First-principles data

Formula; Symmetry; System; Functional; Remark; Volume [Å³ per atom]; measured
AgAuS₄; P2/c; +2% biaxial strain in the (001) plane; hybrid DFT (HSE06); -; 22.0; -
AsS; C2/c; at 4.5 GPa; r2SCAN+D3(BJ); -; 20.9; AsS (P21/c) at ambient pressure: volume 24.91 Å³/atom (296 K, diffraction)
Pd₃NiCo₂; P3m1; -; EAM (force field); -; 13.2; -
PtCo₂Ti₃Si₃; Cm; +2% uniaxial strain along [001]; CHGNet 0.3.0 (machine-learned potential); -; 15.1; -
C14H8S6; P21/c; -; PET-OMat-S+D3(BJ) (machine-learned potential); -; 12.9; volume 13.42 Å³/atom (298 K, diffraction)
Cu₃Hg₅; P4/mmm; -; MACE-MPA-0 (machine-learned potential); -; 18.8; -
Ni₂GeO₄; Fd3̄m; -1.5% uniaxial strain along [110]; vdW-DF2; -; 10.8; -
V₂NbGe₆; C222; -1.5% biaxial strain in the (010) plane; DFT-PBEsol; -; 14.5; -
Cu₃Sr₂O₅; Cmmm; +2% biaxial strain in the (010) plane; MACE-MPA-0 (machine-learned potential); -; 14.0; -
WFeS₂Se₂; C2/m; -; r2SCAN+rVV10; -; 19.4; -
CuO; P4₂/mmc; +0.75% biaxial strain in the (110) plane; PET-OMAD-S (machine-learned potential); -; 10.7; unstrained CuO (C2/c): volume 10.13 Å³/atom (diffraction)
Mo₅Nb₂; I4/mmm; -1.6% uniaxial strain along [110]; DFT (r2SCAN); -; 16.2; -
PtHfS₄; P1; -; r2SCAN+D3(BJ); -; 20.7; -
SeO₃; Cmcm; at 4 GPa; DFT (LDA); doubtful: it relaxed to a cell whose proportions differ from the given one's by over 8%; 13.8; SeO3 (P-421c) at ambient pressure: volume 15.32 Å³/atom (diffraction)
TiTa; P4/nmm; -; WC; -; 17.2; -
Ti₃HfSe₈; C2/m; +1.5% biaxial strain in the (001) plane; PET-MAD-S 1.6 (machine-learned potential); -; 23.3; -
TiMgF₆; P3̄1c; +3% uniaxial strain along [0001]; hybrid DFT (HSE06); -; 12.8; -
MoNaRbF₆; P312; -; DFT (r2SCAN); -; 18.6; -
Pb4ZnSe2Te3; I4mm; -; DFT (r2SCAN); -; 31.0; -
NbGe2; I4/mmm; +1.5% biaxial strain in the (001) plane; DFT (r2SCAN); -; 16.6; -
RuSi2; P4/mmm; -; OFR2; -; 14.2; -
WNb₄; I4/m; -; hybrid DFT (HSE06); -; 17.4; -
WLi6; Fm-3m; -; DFT-PBEsol; doubtful: a missing or small moment may come from starting with too little spin, or none; 18.2; -
rock-salt CdSe; -; -; HSEsol; -; 22.2; CdSe (P63mc): volume 28.05 Å³/atom (diffraction)